Computed values

Crystal & Symmetry & Case & experimental value & Method & Remark & Result \\
\hline
VIrCoGa intermetallic & F$\bar{4}$3m, cubic & Pd-on-Co substitution, on 1 of 8 sublattice sites & - & r²SCAN & - & substitution energy E$_{sub}$ 0.33 eV \\
WSe3 & Cmcm & - & - & r²SCAN+rVV10 & - & volume 24.5 A^3/atom \\
AgVF6 & R-3 & neutral V vacancy, 32-atom cell & - & r²SCAN & - & total spin magnetic moment of the cell 1 μB; max. atomic spin moment m$_{s}$ 0.132 μB \\
CaMgAu2 & P4/mmm & (110) surface, 9.7 Å film & - & PET-OMAD-S (machine-learned potential) & - & surface formation energy 0.64 J/m2 \\
Co$_{2}$Ge$_{3}$ (cobalt germanide) & - & (010)-oriented film, thickness t ≈ 10 Å & - & HSE06 & - & calculated electronic band gap 0.00 eV \\
Pt$_{2}$Ni$_{3}$B$_{2}$ (platinum nickel boride) & C2/m, monoclinic & neutral Ni-site vacancy (4-fold site), 35 atoms per supercell & - & r²SCAN & - & density of states within about 0.4 eV of the Fermi energy 0.544 states/eV per atom \\
V$_{2}$Au$_{3}$ intermetallic & P4/nmm, tetragonal & - & - & r²SCAN & doubtful: the cells may be in different spin or electronic states, so their differences needn't come from the stated change & magnetic moment 0.62 μ_B/atom \\
KMgAgSe2 & P2/c & - & - & MGGAC & doubtful & electron effective mass 0.37 m_0 \\
Sn$_{6}$Se$_{4}$S & C2, monoclinic & - & - & PBEsol & - & calculated electronic band gap 0.00 eV \\
Hf$_{2}$ZrSeTe$_{5}$ & P3m1, trigonal & - & - & vdW-DF3-opt1 & doubtful: it includes the strain energy of another functional's geometry & E$_{form}$ -0.93 eV per atom \\
monoclinic CsSnCl$_{3}$ & - & (001) surface plane, film thickness 15.3 Å & CsSnCl3 (Pm-3m): ionisation energy = 6.44 eV (film, UPS aligned with DFT DOS) & r²SCAN & - & ionization potential 5.97 eV \\
UPS & P4/nmm, tetragonal & neutral O in an interstitial position, 24 atoms per supercell & - & HSE06 & - & density of states within about 0.4 eV of the Fermi energy 0.293 states/eV per atom; spin polarization near the Fermi level 31.73 %; total spin magnetic moment of the cell 18.43 μB; max. atomic spin moment m$_{s}$ 2.322 μB \\
ScZrZn$_{2}$ intermetallic & Fm$\bar{3}$m, cubic & neutral Sc-site vacancy, 32-atom cell, chemical potentials of the pure elements & - & MACE-MPA-0 (machine-learned potential) & - & E$_{f}$ 2.07 eV \\
Y$_{3}$PdNiCuAl$_{3}$ & P3, trigonal & neutral Pd on the Al site, 27-atom cell, chemical potentials of the pure elements & - & r²SCAN+rVV10 & - & E$_{f}$ 0.00 eV \\
PdNi$_{2}$P (palladium nickel phosphide) & Cmcm, orthorhombic & (001) surface plane, film thickness 9.7 Å & - & PBEsol & - & density of states within about 0.2 eV of the Fermi energy 0.574 states/eV per atom \\
Sr4Ti3O10 & I4/mmm & - & Sr4Ti3O10 (I4/mmm): band gap = 3.39 eV (film, 49.3 nm, in the basal plane, ellipsometry and reflectivity) & BLYP & - & calculated largest energy gap near the Fermi level 1.969 eV; calculated highest occupied to lowest unoccupied eigenvalue gap 1.969 eV \\